Relaxed structures from a DFT study of interstitial Pd in As2Se3 (C2/m)

They can include metastable forms and reference structures, such as a clean host or a free molecule. Learned potentials proposed many of the starting structures, and made any amorphous part.

A periodic cell (As40PdSe60, charge +2), relaxed in r2SCAN+rVV10:
101
Lattice="-13.6814 0 -0.0324 -6.0329 9.333 -9.487 -6.0329 -9.333 -9.487" pbc="T T T"
Se -13.907 0.008 -18.669
As -16.25 -0.022 -17.726
Se -11.826 -1.864 -16.277
Se -18.721 0.007 -16.27
Se -11.824 1.872 -16.26
Se -15.489 1.902 -15.861
Se -15.474 -1.863 -15.837
Se -22.281 -0.006 -15.811
As -10.843 -3.732 -14.886
As -17.71 -1.86 -14.903
As -10.848 0.008 -14.886
As -17.738 1.863 -14.908
As -10.808 3.719 -14.871
As -14.15 -3.767 -13.661
As -14.158 0.025 -13.658
As -20.975 -1.856 -13.626
As -20.966 1.883 -13.615
As -14.038 3.74 -13.578
Se -9.523 -5.6 -12.678
Se -16.378 -3.747 -12.714
Se -16.381 0.019 -12.704
Se -9.514 1.876 -12.665
Se -9.493 5.609 -12.674
Se -9.519 -1.856 -12.641
Se -16.286 3.701 -12.626
Se -13.095 -5.581 -12.251
Se -13.154 -1.867 -12.329
Se -13.088 1.84 -12.251
Se -20.032 -3.723 -12.179
Se -20.008 0.008 -12.2
Se -19.951 3.73 -12.226
Se -13.055 5.596 -12.215
As -15.559 -5.663 -10.871
As -15.683 -1.867 -10.906
As -15.545 1.931 -10.863
As -8.723 -7.451 -10.79
As -8.716 -3.69 -10.843
As -8.721 -0.029 -10.829
As -8.715 3.72 -10.784
As -15.526 5.623 -10.761
As -8.713 7.467 -10.832
Se -11.074 -7.439 -9.811
Se -17.884 -5.612 -9.831
Se -11.14 -3.667 -9.788
Se -17.941 -1.866 -9.796
Se -11.123 -0.037 -9.785
Se -17.877 1.87 -9.824
Se -11.062 3.703 -9.803
Se -17.869 5.594 -9.817
Se -11.074 7.466 -9.846
Pd -12.872 -1.865 -9.505
Se -14.68 -7.434 -9.197
Se -7.866 -5.601 -9.176
Se -14.62 -3.693 -9.215
Se -7.803 -1.865 -9.203
Se -14.604 -0.063 -9.213
Se -7.859 1.881 -9.167
Se -14.669 3.708 -9.189
Se -7.872 5.608 -9.173
Se -14.668 7.469 -9.155
As -17.026 -7.45 -8.214
As -17.023 -3.702 -8.17
As -17.028 -0.04 -8.157
As -17.019 3.721 -8.21
As -10.212 5.628 -8.232
As -17.028 7.468 -8.167
As -10.196 -5.663 -8.135
As -10.063 -1.865 -8.095
As -10.183 1.932 -8.128
Se -5.734 -3.739 -6.798
Se -5.71 -0.008 -6.82
Se -12.648 1.851 -6.75
Se -5.782 3.726 -6.771
Se -12.683 5.602 -6.777
Se -12.656 -5.571 -6.749
Se -12.589 -1.864 -6.673
Se -16.223 -1.874 -6.358
Se -9.441 3.715 -6.364
Se -16.227 -5.606 -6.335
Se -9.363 -3.748 -6.297
Se -9.365 0.016 -6.286
Se -16.219 1.869 -6.322
Se -16.248 5.607 -6.326
As -4.767 -1.875 -5.373
As -4.768 1.888 -5.38
As -11.69 3.752 -5.415
As -11.585 -3.755 -5.342
As -11.594 0.035 -5.339
As -14.894 -3.739 -4.113
As -8.032 -1.87 -4.097
As -14.899 0.001 -4.114
As -8.021 1.85 -4.098
As -14.941 3.715 -4.132
Se -10.269 -1.868 -3.162
Se -3.461 -0.005 -3.186
Se -10.27 1.887 -3.148
Se -13.916 -1.867 -2.722
Se -7.027 0 -2.734
Se -13.927 1.877 -2.741
As -9.498 -0.026 -1.281
Se -11.838 -0.005 -0.339

A periodic cell (As40PdSe60, charge +2), relaxed in r2SCAN+rVV10:
101
Lattice="-13.6814 0 -0.0324 -6.0329 9.333 -9.487 -6.0329 -9.333 -9.487" pbc="T T T"
Se -13.844 0.075 -18.607
As -16.178 -0.01 -17.611
Se -11.82 2.065 -16.412
Se -11.892 -2.009 -16.229
Se -18.642 -0.014 -16.236
Se -15.337 -1.852 -15.857
Se -15.432 1.894 -15.799
Se -22.367 -0.138 -15.427
As -10.824 -3.795 -14.854
As -17.6 -1.89 -14.909
As -10.945 3.731 -14.895
As -17.665 1.836 -14.84
As -11.024 -0.305 -14.674
As -21.22 2.292 -14.069
As -14.14 -3.765 -13.606
As -14.112 0.021 -13.618
As -14.064 3.743 -13.55
As -20.139 -1.927 -13.519
Se -10.233 -1.912 -12.931
Pd -8.309 -0.382 -12.852
Se -9.565 1.97 -12.758
Se -9.463 -5.552 -12.65
Se -16.372 -3.774 -12.712
Se -16.362 0.032 -12.727
Se -16.328 3.775 -12.651
Se -9.49 5.679 -12.571
Se -19.995 3.851 -12.457
Se -13.079 -5.59 -12.237
Se -19.514 -0.071 -12.242
Se -13.085 1.869 -12.228
Se -13.103 5.611 -12.184
Se -13.274 -1.866 -12.13
Se -19.869 -3.847 -12.021
As -15.597 -1.863 -10.889
As -8.691 3.777 -10.884
As -8.732 -7.518 -10.759
As -15.461 -5.654 -10.76
As -8.86 -3.834 -10.777
As -15.56 1.904 -10.807
As -15.531 5.613 -10.811
As -8.676 7.48 -10.754
As -8.655 -0.141 -10.42
Se -17.889 1.886 -9.877
Se -11.057 -7.496 -9.819
Se -17.848 -5.669 -9.781
Se -11.142 -3.764 -9.758
Se -17.998 -1.918 -9.793
Se -10.998 0.01 -9.811
Se -11.011 3.729 -9.805
Se -17.891 5.69 -9.805
Se -11.003 7.459 -9.774
Se -7.74 1.753 -9.281
Se -14.609 -7.465 -9.227
Se -7.916 -5.466 -9.197
Se -14.688 -3.659 -9.225
Se -14.707 -0.014 -9.243
Se -14.672 3.735 -9.203
Se -7.775 5.593 -9.201
Se -14.685 7.481 -9.139
Se -7.833 -1.911 -8.998
As -17.042 -3.574 -8.262
As -17.212 -7.465 -8.208
As -10.29 -5.644 -8.18
As -17.038 0.067 -8.248
As -10.199 1.901 -8.167
As -17.026 3.744 -8.168
As -10.104 5.607 -8.193
As -17.012 7.403 -8.192
As -10.218 -1.944 -8.012
Se -5.832 3.626 -6.913
Se -5.838 -0.001 -6.799
Se -12.527 1.859 -6.842
Se -12.553 5.583 -6.801
Se -12.652 -5.618 -6.741
Se -5.804 -3.658 -6.728
Se -12.624 -1.869 -6.696
Se -16.272 -1.797 -6.37
Se -16.278 1.881 -6.399
Se -16.255 5.592 -6.382
Se -9.435 -3.749 -6.328
Se -9.395 -0.029 -6.281
Se -9.327 3.717 -6.322
Se -16.234 -5.464 -6.216
As -4.884 1.878 -5.484
As -4.829 -1.804 -5.404
As -11.563 3.745 -5.408
As -11.649 -3.748 -5.32
As -11.596 0.005 -5.325
As -14.913 -3.535 -4.135
As -8.073 -1.86 -4.11
As -14.852 0.07 -4.074
As -8.027 1.843 -4.102
As -14.821 3.77 -4.042
Se -10.31 -1.865 -3.216
Se -10.254 1.872 -3.179
Se -3.416 0.043 -3.123
Se -13.86 -1.767 -2.709
Se -7.062 -0.024 -2.717
Se -13.857 1.91 -2.712
As -9.484 0.06 -1.273
Se -11.881 0.077 -0.32

A periodic cell (As20PdSe30, charge +2), relaxed in r2SCAN+rVV10 with forces of up to 0.10 eV/Å left:
51
Lattice="-0.8078 0 9.4708 6.8407 -9.333 0.0162 6.8407 9.333 0.0162" pbc="T T T"
Se 5.036 5.592 0.249
Se 11.998 -0.013 0.301
Se 5.245 -5.619 0.402
Se 5.088 -1.883 0.357
Se 4.79 1.95 0.357
Pd 7.512 -6.578 1.037
As 2.588 1.411 1.029
As 2.754 -2.07 1.182
As 9.546 -3.628 1.269
As 9.601 0.026 1.361
As 9.65 3.636 1.434
Se 6.962 7.377 2.548
Se 7.161 3.721 2.6
Se 7.169 0.047 2.663
Se 7.166 -3.715 2.893
Se 3.229 0.142 2.994
Se 6.766 -7.491 3.137
Se 3.416 -3.61 3.232
Se 10.357 -1.862 3.208
Se 10.308 1.898 3.371
Se 3.574 3.73 3.386
As 1.018 -0.139 3.948
As 7.967 5.633 3.982
As 8.123 -1.81 4.102
As 8.022 1.878 4.095
As 8.282 -5.424 4.436
As 4.774 5.534 5.206
As 4.773 1.955 5.266
As 4.898 -5.617 5.367
As 4.97 -1.8 5.364
As 11.671 -0.008 5.463
Se 9.393 -3.674 6.215
Se 2.576 1.794 6.262
Se 9.558 3.799 6.345
Se 2.732 -1.907 6.36
Se 9.46 0.066 6.385
Se 5.774 3.731 6.619
Se 5.931 -3.629 6.676
Se 5.854 -7.462 6.773
Se 5.84 0.022 6.781
Se 5.744 7.426 6.782
As 3.498 -0.106 8.042
As 3.52 -3.749 8.087
As 3.266 3.783 8.058
As 10.358 -1.796 8.219
As 10.355 1.86 8.21
Se 7.699 -5.147 8.806
Se 1.049 -0.23 8.909
Se 8.01 5.449 9.123
Se 7.899 -1.768 9.317
Se 7.988 1.889 9.265

A periodic cell (As40PdSe60, charge +2), relaxed in r2SCAN+rVV10:
101
Lattice="-13.6814 0 -0.0324 -6.0329 9.333 -9.487 -6.0329 -9.333 -9.487" pbc="T T T"
Se -13.856 0.001 -18.669
As -16.224 0.037 -17.658
Se -11.806 -1.871 -16.244
Se -18.641 0.068 -16.242
Se -11.801 1.871 -16.23
Se -15.419 -1.848 -15.834
Se -22.252 0.021 -15.817
Se -15.406 1.928 -15.784
As -10.836 -3.729 -14.874
As -10.813 0.011 -14.855
As -17.641 -1.77 -14.825
As -17.645 1.906 -14.849
As -10.805 3.744 -14.843
As -14.204 -3.81 -13.836
As -20.901 -1.9 -13.696
As -20.947 1.888 -13.686
As -14.101 3.772 -13.655
As -14.096 0.012 -13.635
Se -16.415 -3.694 -12.784
Se -9.463 -1.871 -12.688
Se -16.321 0.072 -12.677
Se -9.502 1.858 -12.714
Se -16.3 3.79 -12.661
Se -9.496 5.606 -12.687
Se -9.526 -5.613 -12.645
Se -13.149 -5.598 -12.39
Se -13.051 5.726 -12.357
Se -19.956 -3.769 -12.289
Se -13.172 -1.875 -12.296
Se -19.946 -0.002 -12.294
Se -13.077 1.923 -12.294
Se -19.959 3.726 -12.261
As -8.675 -0.133 -10.965
As -8.816 3.788 -10.882
As -8.715 -7.507 -10.828
As -15.58 -5.635 -10.813
As -8.679 -3.848 -10.835
As -15.465 -1.802 -10.801
As -15.466 1.894 -10.823
As -15.524 5.702 -10.842
As -8.68 7.495 -10.761
Se -11.242 4.142 -10.178
Se -11.075 -0.161 -10.056
Se -11.062 -3.841 -9.899
Se -11.08 -7.475 -9.799
Se -17.899 -5.602 -9.831
Se -17.908 -1.833 -9.81
Se -17.838 1.909 -9.792
Se -17.809 5.586 -9.799
Se -11.068 7.533 -9.727
Se -14.679 -7.398 -9.191
Se -7.834 -5.641 -9.195
Se -14.688 -3.719 -9.233
Se -7.877 -1.913 -9.193
Se -14.66 -0.028 -9.222
Se -7.887 5.606 -9.181
Se -8.047 1.889 -9.115
Se -14.497 3.661 -9.123
Se -14.647 7.498 -9.142
As -10.268 1.446 -8.439
Pd -12.218 2.745 -8.434
As -10.216 -2.076 -8.314
As -17.029 -7.451 -8.165
As -10.182 -5.671 -8.206
As -17.03 -3.708 -8.226
As -17.067 -0.029 -8.23
As -10.222 5.681 -8.209
As -16.989 7.48 -8.189
As -16.941 3.668 -8.099
Se -12.777 -1.972 -6.878
Se -5.712 3.748 -6.854
Se -12.646 -5.617 -6.792
Se -5.8 -3.748 -6.767
Se -5.817 0.001 -6.824
Se -12.597 5.652 -6.564
Se -9.675 0.108 -6.487
Se -9.467 -3.654 -6.366
Se -13.015 1.792 -6.374
Se -16.225 -5.579 -6.328
Se -16.274 -1.875 -6.327
Se -16.214 5.611 -6.254
Se -16.3 1.828 -6.238
Se -9.366 3.749 -6.152
As -11.729 -3.744 -5.457
As -11.867 -0.134 -5.484
As -4.838 -1.873 -5.418
As -4.887 1.845 -5.389
As -11.453 3.954 -5.01
As -8.118 1.877 -4.163
As -14.968 3.701 -4.194
As -14.892 -3.747 -4.138
As -8.064 -1.773 -4.109
As -14.986 -0.029 -4.12
Se -10.336 1.808 -3.162
Se -10.278 -1.901 -3.057
Se -3.533 -0.015 -3.146
Se -13.975 1.84 -2.763
Se -13.963 -1.876 -2.714
Se -7.058 0.024 -2.719
As -9.47 0.025 -1.266
Se -11.826 -0.01 -0.294

A periodic cell (As20PdSe30, charge +4), relaxed in r2SCAN+rVV10 with forces of up to 0.19 eV/Å left:
51
Lattice="-0.8078 0 9.4708 6.8407 -9.333 0.0162 6.8407 9.333 0.0162" pbc="T T T"
Se 5.07 -5.651 0.338
Se 5.062 -1.816 0.337
Se 11.824 -0.032 0.292
Se 4.979 1.898 0.273
Se 4.951 5.601 0.49
As 9.352 -3.726 1.118
As 2.611 1.801 1.244
As 2.762 -1.901 1.326
As 9.461 0.072 1.267
As 9.61 3.763 1.342
Se 7.048 -7.456 2.739
Se 7.039 -0.008 2.729
Se 7.137 3.86 2.72
Se 7.128 7.339 2.743
Se 7.014 -3.731 2.765
Se 10.276 -1.815 3.041
Se 3.441 3.678 3.024
Pd 5.096 5.597 3.105
Se 3.587 -3.734 3.183
Se 3.391 0.06 3.254
Se 10.221 1.808 3.276
As 8.062 -5.51 4.118
As 8.051 -1.949 4.112
As 1.141 0.073 4.095
As 7.957 1.805 4.097
As 8.232 5.599 4.164
As 4.872 -5.6 5.428
As 4.87 -1.868 5.428
As 11.704 0.02 5.409
As 4.861 1.845 5.394
As 4.859 5.597 5.555
Se 9.375 -3.732 6.102
Se 2.633 -1.879 6.328
Se 9.453 -0.054 6.342
Se 2.606 1.922 6.321
Se 9.479 3.738 6.346
Se 5.799 -7.499 6.807
Se 5.838 -3.733 6.788
Se 5.796 0.03 6.808
Se 5.858 3.719 6.755
Se 5.859 7.474 6.754
As 3.412 -3.736 8.14
As 10.138 -1.752 8.173
As 3.384 -0.043 8.17
As 10.231 1.908 8.186
As 3.296 3.622 8.163
Se 7.803 -5.668 9.073
Se 7.805 -1.795 9.073
Se 0.997 -0.083 9.18
Se 7.842 1.948 9.198
Se 7.916 5.593 9.255

A periodic cell (As20PdSe30, charge +4), relaxed in r2SCAN+rVV10 with forces of up to 0.13 eV/Å left:
51
Lattice="-0.8078 0 9.4708 6.8407 -9.333 0.0162 6.8407 9.333 0.0162" pbc="T T T"
Se 5.082 -1.838 0.335
Se 5.073 5.481 0.314
Se 5.137 -5.619 0.358
Se 11.97 -0.052 0.374
Se 5.313 1.796 0.8
As 2.542 -2.097 1.337
As 9.346 -3.584 1.353
As 9.606 0.013 1.419
As 9.611 3.651 1.407
As 2.944 1.812 1.513
Se 7.05 -3.67 2.626
Se 7.058 7.339 2.623
Se 7.111 -7.519 2.677
Se 7.147 0.049 2.768
Se 7.152 3.627 2.764
Se 3.461 -0.075 3.111
Se 3.458 3.721 3.118
Se 3.408 -3.666 3.331
Se 10.429 1.829 3.348
Se 10.24 -1.996 3.356
As 8.053 -5.752 4.121
As 7.952 -1.909 4.091
As 1.189 0.021 4.067
As 7.964 5.562 4.094
As 8.185 1.835 4.201
As 4.599 1.843 4.813
As 4.89 -5.639 5.445
As 11.712 -0.013 5.446
As 4.869 -1.918 5.528
As 4.85 5.605 5.507
Se 2.375 1.825 5.844
Se 9.442 -3.905 6.431
Se 2.622 -1.756 6.421
Se 9.512 -0.054 6.404
Se 9.524 3.724 6.396
Se 5.746 0.212 6.576
Se 5.731 3.465 6.554
Se 5.852 -7.502 6.8
Se 5.834 -3.733 6.883
Se 5.821 7.405 6.865
Pd 4.166 1.839 7.776
As 10.282 1.829 8.203
As 3.466 -3.877 8.274
As 10.291 -1.792 8.291
As 3.081 -0.332 8.371
As 3.056 3.995 8.361
Se 7.72 -5.527 9.246
Se 0.905 -0.136 9.229
Se 7.866 -1.718 9.259
Se 7.944 1.831 9.3
Se 7.875 5.377 9.256

A periodic cell (As40PdSe60), relaxed in r2SCAN+rVV10:
101
Lattice="-13.6814 0 -0.0324 -6.0329 9.333 -9.487 -6.0329 -9.333 -9.487" pbc="T T T"
Se -13.877 0.012 -18.694
As -16.207 0.009 -17.68
Se -11.852 -1.886 -16.517
Se -18.668 0.013 -16.264
Se -11.9 1.93 -16.317
Se -22.28 -0.002 -15.862
Se -15.406 -1.846 -15.85
Se -15.441 1.892 -15.83
As -10.9 -0.007 -15.161
As -10.902 -3.699 -14.999
As -17.621 -1.839 -14.891
As -17.666 1.881 -14.903
As -10.825 3.76 -14.857
As -13.89 0.367 -13.746
As -20.942 -1.832 -13.63
As -20.935 1.883 -13.624
As -14.063 3.894 -13.606
As -14.009 -3.769 -13.49
Pd -11.869 -0.764 -13.086
Se -16.301 -3.739 -12.688
Se -16.057 -0.021 -12.689
Se -9.479 1.855 -12.655
Se -16.299 3.763 -12.673
Se -9.506 5.608 -12.694
Se -9.493 -5.548 -12.645
Se -9.502 -1.885 -12.566
Se -13.094 -5.724 -12.255
Se -19.914 -3.694 -12.297
Se -19.913 0.006 -12.28
Se -19.932 3.751 -12.262
Se -13.009 2.097 -12.245
Se -13.067 5.705 -12.236
Se -13.035 -2.354 -11.737
As -8.726 -7.448 -10.824
As -15.57 -5.591 -10.822
As -15.478 -1.849 -10.825
As -8.705 0.002 -10.777
As -15.493 1.873 -10.841
As -8.734 3.723 -10.818
As -15.528 5.624 -10.823
As -8.711 7.476 -10.812
As -8.661 -3.754 -10.728
Se -17.897 -5.585 -9.875
Se -17.835 1.858 -9.904
Se -17.864 5.607 -9.871
Se -11.047 -7.443 -9.82
Se -10.989 -3.771 -9.763
Se -17.932 -1.831 -9.805
Se -11.04 0.019 -9.828
Se -11.051 3.748 -9.816
Se -11.045 7.493 -9.814
Se -14.697 -7.454 -9.191
Se -14.652 -0.011 -9.188
Se -7.85 1.908 -9.175
Se -14.663 3.782 -9.164
Se -7.846 5.621 -9.198
Se -14.657 7.498 -9.215
Se -7.814 -5.623 -9.14
Se -14.726 -3.748 -9.13
Se -7.833 -1.843 -9.123
As -17.03 -0.013 -8.255
As -17.007 7.463 -8.283
As -17.009 -7.422 -8.247
As -10.155 -5.608 -8.168
As -17.066 -3.676 -8.227
As -10.168 -1.855 -8.17
As -10.185 1.909 -8.184
As -16.98 3.728 -8.225
As -10.164 5.641 -8.18
Se -12.637 -5.593 -6.781
Se -12.652 -1.861 -6.792
Se -5.797 0.034 -6.759
Se -12.648 1.898 -6.78
Se -5.82 3.73 -6.806
Se -5.844 -3.709 -6.697
Se -12.63 5.652 -6.748
Se -16.266 -5.594 -6.359
Se -16.264 -1.861 -6.373
Se -16.286 5.617 -6.376
Se -9.426 -3.704 -6.319
Se -9.43 0.017 -6.332
Se -16.234 1.9 -6.343
Se -9.401 3.762 -6.335
As -11.663 -3.708 -5.403
As -4.805 -1.832 -5.378
As -11.665 0.029 -5.413
As -4.785 1.899 -5.396
As -11.624 3.769 -5.394
As -14.914 -3.725 -4.152
As -14.912 0.022 -4.152
As -8.088 1.838 -4.155
As -14.93 3.758 -4.161
As -8.06 -1.815 -4.135
Se -10.295 -1.842 -3.189
Se -3.461 0.039 -3.186
Se -10.323 1.875 -3.202
Se -13.908 -1.856 -2.782
Se -7.054 0.019 -2.779
Se -13.905 1.896 -2.794
As -9.52 0.008 -1.355
Se -11.851 0.007 -0.394

A periodic cell (As40PdSe60), relaxed in r2SCAN+rVV10:
101
Lattice="-13.6814 0 -0.0324 -6.0329 9.333 -9.487 -6.0329 -9.333 -9.487" pbc="T T T"
Se -13.833 -0.003 -18.683
As -16.191 0.003 -17.759
Se -18.642 0.003 -16.261
Se -11.86 -1.866 -16.201
Se -11.858 1.866 -16.201
Se -15.418 -1.939 -15.757
Se -22.281 -0.009 -15.837
Se -15.419 1.948 -15.772
As -10.851 -3.762 -14.887
As -17.69 -1.864 -14.875
As -17.694 1.878 -14.89
As -10.846 3.763 -14.885
As -10.919 0.002 -14.763
As -14.535 0.004 -14.219
As -20.941 -1.868 -13.669
As -20.943 1.856 -13.671
As -13.999 -3.855 -13.58
As -13.988 3.847 -13.569
Se -16.408 -0.001 -12.77
Pd -12.679 -0.001 -12.775
Se -9.472 -5.613 -12.66
Se -16.275 -3.782 -12.692
Se -9.488 -1.891 -12.686
Se -9.489 1.884 -12.694
Se -16.263 3.781 -12.685
Se -9.474 5.613 -12.668
Se -19.935 -3.73 -12.279
Se -19.945 -0.005 -12.297
Se -19.938 3.725 -12.279
Se -13.072 -5.746 -12.246
Se -13.068 5.744 -12.239
Se -12.944 -2.315 -12.023
Se -12.933 2.311 -12.012
As -15.397 -1.926 -10.887
As -8.737 -0.006 -10.853
As -15.397 1.918 -10.888
As -8.658 -7.473 -10.841
As -15.591 -5.64 -10.831
As -8.654 -3.749 -10.834
As -8.654 3.741 -10.83
As -15.586 5.633 -10.829
As -8.658 7.466 -10.843
Se -17.896 -5.602 -9.854
Se -17.846 -1.861 -9.881
Se -11.08 -0.009 -9.937
Se -17.839 1.855 -9.882
Se -17.89 5.588 -9.86
Se -11.014 -7.506 -9.828
Se -11.02 -3.822 -9.829
Se -11.026 3.823 -9.823
Se -11.015 7.498 -9.823
Se -14.61 -0.003 -9.256
Se -14.703 -7.477 -9.154
Se -7.8 -5.594 -9.197
Se -14.695 -3.732 -9.207
Se -7.854 -1.85 -9.197
Se -7.859 1.853 -9.197
Se -14.691 3.732 -9.212
Se -7.798 5.59 -9.206
Se -14.706 7.483 -9.145
As -17.042 -3.697 -8.257
As -16.967 0.001 -8.328
As -17.037 3.701 -8.258
As -17.019 -7.48 -8.154
As -10.156 -5.54 -8.247
As -10.181 -1.859 -8.224
As -10.187 1.86 -8.221
As -10.16 5.545 -8.25
As -17.022 7.485 -8.149
Se -12.621 -5.597 -6.81
Se -5.814 -3.721 -6.794
Se -12.676 -1.876 -6.809
Se -5.781 -0.002 -6.829
Se -12.676 1.875 -6.805
Se -5.814 3.716 -6.798
Se -12.614 5.603 -6.8
Se -16.256 -5.598 -6.353
Se -9.418 -3.685 -6.395
Se -16.237 -1.881 -6.36
Se -9.451 -0.002 -6.413
Se -16.239 1.874 -6.353
Se -9.416 3.674 -6.395
Se -16.26 5.593 -6.349
As -11.68 0.002 -5.455
As -11.643 -3.713 -5.441
As -4.798 -1.85 -5.446
As -4.802 1.85 -5.446
As -11.636 3.72 -5.435
As -14.909 -3.735 -4.178
As -14.907 -0.005 -4.191
As -14.909 3.724 -4.177
As -8.048 -1.807 -4.107
As -8.049 1.799 -4.108
Se -10.306 -1.843 -3.201
Se -3.435 0.001 -3.187
Se -10.307 1.844 -3.201
Se -13.896 -1.866 -2.805
Se -13.894 1.86 -2.807
Se -7.045 -0.002 -2.726
As -9.546 -0.005 -1.278
Se -11.862 -0.003 -0.324

A periodic cell (As20PdSe30, charge +1, net moment 1 μB), relaxed in r2SCAN+rVV10:
51
Lattice="-0.8078 0 9.4708 6.8407 -9.333 0.0162 6.8407 9.333 0.0162" pbc="T T T"
Se 5.051 -1.835 0.332
Se 4.998 1.862 0.317
Se 5.003 5.562 0.314
Se 5.082 -5.618 0.449
Se 11.898 -0.066 0.35
As 2.623 1.922 1.139
As 9.467 -3.828 1.154
As 2.703 -1.913 1.248
As 9.555 0.007 1.262
As 9.664 3.718 1.468
Se 7.054 -3.685 2.846
Se 7.144 -0.027 2.812
Se 7.118 3.71 2.812
Se 7.14 7.455 2.812
Se 7.051 -7.552 2.854
Se 3.343 3.711 3.044
Se 3.506 -3.75 3.231
Se 3.565 -0.031 3.336
Se 10.353 1.848 3.253
Se 10.406 -1.876 3.355
As 8.002 -5.619 4.119
As 8.104 5.589 4.149
As 8.087 -1.919 4.223
As 1.252 0.014 4.21
As 8.11 1.837 4.152
Pd 5.232 3.715 4.741
As 4.538 1.427 5.157
As 4.537 5.997 5.158
As 4.873 -5.62 5.531
As 4.872 -2.006 5.461
As 11.708 0.1 5.474
Se 9.329 -3.692 6.318
Se 2.485 1.788 6.293
Se 2.619 -1.97 6.363
Se 9.458 0.061 6.378
Se 9.472 3.713 6.428
Se 5.803 -0.066 6.689
Se 5.807 7.488 6.682
Se 5.829 -7.451 6.927
Se 5.822 -3.788 6.934
Se 6.016 3.698 7.096
As 10.17 -1.853 8.14
As 3.32 -0.057 8.126
As 3.831 3.709 8.091
As 3.406 -3.759 8.254
As 10.248 1.85 8.265
Se 7.849 -1.819 9.09
Se 1 -0.088 9.072
Se 7.793 -5.619 9.172
Se 7.883 1.817 9.279
Se 7.88 5.606 9.278

A periodic cell (As40PdSe60, charge +3, net moment 1 μB), relaxed in r2SCAN+rVV10:
101
Lattice="-13.6814 0 -0.0324 -6.0329 9.333 -9.487 -6.0329 -9.333 -9.487" pbc="T T T"
Se -13.885 0.02 -18.668
As -16.225 0.038 -17.71
Se -18.701 0.011 -16.289
Se -11.843 1.872 -16.259
Se -11.842 -1.845 -16.25
Se -15.467 1.884 -15.852
Se -15.435 -1.86 -15.829
Se -22.29 -0.008 -15.827
As -10.836 -3.702 -14.867
As -17.693 -1.835 -14.922
As -10.849 0.011 -14.877
As -17.706 1.879 -14.919
As -10.853 3.731 -14.869
As -14.085 -3.761 -13.569
As -20.943 -1.894 -13.624
As -20.955 1.868 -13.649
As -14.129 -0.05 -13.538
As -14.122 3.756 -13.532
Se -9.489 -5.588 -12.663
Se -16.343 -3.735 -12.66
Se -9.484 -1.856 -12.66
Se -16.375 -0.013 -12.696
Se -16.362 3.758 -12.693
Se -9.48 5.601 -12.659
Se -9.479 1.883 -12.643
Se -13.078 -5.607 -12.202
Se -19.937 -3.751 -12.24
Se -13.124 -1.888 -12.191
Se -20.023 -0.015 -12.178
Se -19.969 3.738 -12.241
Se -13.108 5.602 -12.198
Se -13.116 1.85 -12.126
As -15.752 1.85 -10.866
As -8.698 -7.462 -10.829
As -15.554 -5.634 -10.78
As -8.696 -3.743 -10.798
As -15.616 -1.951 -10.82
As -8.683 0.021 -10.844
As -8.658 3.747 -10.841
As -15.583 5.684 -10.821
As -8.687 7.487 -10.804
Se -11.057 -7.469 -9.845
Se -17.893 -5.615 -9.822
Se -11.048 -3.708 -9.831
Se -17.937 -1.901 -9.814
Se -11.095 0.053 -9.783
Se -17.99 1.863 -9.801
Se -11.035 3.728 -9.79
Se -17.916 5.61 -9.816
Se -11.035 7.447 -9.818
Pd -12.874 1.868 -9.499
Se -14.689 -7.461 -9.159
Se -7.857 -5.604 -9.18
Se -14.711 -3.71 -9.186
Se -7.829 -1.874 -9.187
Se -14.712 0.009 -9.212
Se -7.756 1.875 -9.203
Se -14.651 3.685 -9.217
Se -7.808 5.637 -9.188
Se -14.698 7.446 -9.172
As -17.048 -7.467 -8.174
As -10.2 -5.635 -8.232
As -17.059 -3.75 -8.199
As -10.163 -1.948 -8.182
As -17.088 -0.009 -8.163
As -17.063 3.716 -8.159
As -10.13 5.687 -8.183
As -17.05 7.48 -8.205
As -9.994 1.887 -8.137
Se -12.629 1.887 -6.874
Se -12.676 -5.589 -6.8
Se -5.809 -3.741 -6.752
Se -12.638 -1.864 -6.805
Se -5.777 -0.001 -6.762
Se -5.725 3.752 -6.824
Se -12.621 5.626 -6.811
Se -9.423 -3.704 -6.371
Se -16.267 1.854 -6.36
Se -16.256 -5.605 -6.329
Se -16.266 -1.863 -6.343
Se -9.383 -0.021 -6.309
Se -9.369 3.751 -6.306
Se -16.261 5.593 -6.343
As -11.622 -0.019 -5.469
As -11.616 3.788 -5.464
As -11.671 -3.74 -5.434
As -4.806 -1.884 -5.361
As -4.792 1.869 -5.355
As -14.907 -3.712 -4.155
As -8.042 -1.856 -4.082
As -14.893 0.005 -4.134
As -8.04 1.858 -4.084
As -14.897 3.726 -4.127
Se -3.456 0.009 -3.187
Se -10.279 1.854 -3.151
Se -10.29 -1.893 -3.145
Se -13.903 -1.855 -2.764
Se -7.037 -0.007 -2.716
Se -13.903 1.866 -2.744
As -9.513 0.039 -1.285
Se -11.856 0.008 -0.337

A periodic cell (As20PdSe30, charge +3, net moment 1 μB), relaxed in r2SCAN+rVV10 with forces of up to 0.12 eV/Å left:
51
Lattice="-0.8078 0 9.4708 6.8407 -9.333 0.0162 6.8407 9.333 0.0162" pbc="T T T"
Se 5.085 -5.628 0.252
Se 5.021 -1.833 0.316
Se 11.923 -0.042 0.306
Se 5.036 5.62 0.33
Se 4.998 1.891 0.356
As 2.683 -1.813 1.152
As 9.649 -0.058 1.35
As 2.664 1.95 1.267
As 9.578 3.677 1.265
As 9.537 -3.707 1.364
Se 7.041 -7.482 2.722
Se 7.105 -3.705 2.731
Se 7.198 0.025 2.811
Se 7.211 3.802 2.762
Se 7.064 7.463 2.819
Se 3.397 0.03 3.013
Se 3.418 3.668 3.135
Se 10.372 -1.908 3.196
Se 10.421 1.875 3.247
Se 3.608 -3.701 3.313
As 8.018 -5.605 4.059
As 8.156 -1.881 4.144
As 1.166 0.026 4.09
As 8.209 1.895 4.156
As 8.064 5.644 4.157
Pd 5.259 -0.149 4.646
As 4.467 -2.316 5.2
As 4.854 -5.766 5.353
As 11.714 -0.028 5.441
As 4.929 5.664 5.436
As 4.927 2.029 5.723
Se 9.497 -3.76 6.274
Se 2.455 -1.891 6.348
Se 9.456 -0.006 6.273
Se 9.484 3.722 6.32
Se 2.628 1.887 6.36
Se 5.835 -3.741 6.571
Se 5.802 -7.522 6.844
Se 5.813 7.483 6.846
Se 5.972 3.935 6.874
Se 6.001 0.283 7.007
As 3.381 -3.807 8.157
As 10.195 -1.89 8.186
As 3.465 0.041 8.175
As 10.247 1.83 8.162
As 3.328 3.802 8.213
Se 7.858 -5.527 9.124
Se 1.069 -0.047 9.054
Se 7.89 5.482 9.087
Se 7.867 -1.816 9.238
Se 7.873 1.896 9.291
